Calculated properties

Calculations on HfRh4Zn2Si [P4/mmm] with HSE yield a wavenumber of the lowest-lying optical phonon at the Brillouin zone centre (negative if imaginary) of 101.7 1/cm.
Calculations on Cd2HgZnS4 [Pm] (Pm order with 46% unlike pairs) with Stillinger-Weber (force field) yield a volume of 23.6 Å^3/atom.
Calculations on Cu4P2O9 [Pnma] (in the Ni4P2O9 lattice) with GGA-PBEsol (remark: doubtful: the gap is so narrow that the bands may be crossed or inverted) yield a calculated bandgap of 0.08 eV.
With PET-OMat-S (machine-learned potential), we obtain for BaCuSn2 [Cmcm] a bulk modulus B0 of 44 GPa.
Calculations on LaFCl2 [R3m] with LDA yield a calculated minimum direct band gap of 4.135 eV.
Calculations on IrAl8 [I4/mmm] (-0.75% equibiaxial strain in (110)) with HSE yield an average DOS within approximately ±0.2 eV of the Fermi level of 0.376 states/eV per atom, a strain energy of 1.035 meV per atom and an average in-plane stress (tensile positive) of -1.625 GPa.
With PET-MAD-S 1.6 (machine-learned potential), we obtain for Ni3InSnS2 [R-3m] (+0.75% equibiaxial strain in (0001)) a volume of 16.3 Å^3/atom.
With r²SCAN, we obtain for HgSe (mercury selenide) [R3m] a Voigt–Reuss–Hill shear modulus of 13.41 GPa, a Young's modulus (Voigt–Reuss–Hill average) of 36.93 GPa, a c11 of 69.51 GPa, a c12 of 43.97 GPa, a c13 of 35.65 GPa and a c33 of 79.71 GPa. In the lab, HgSe (F-43m) shows a shear modulus of 14.8 GPa (isotropic average of measured elastic constants).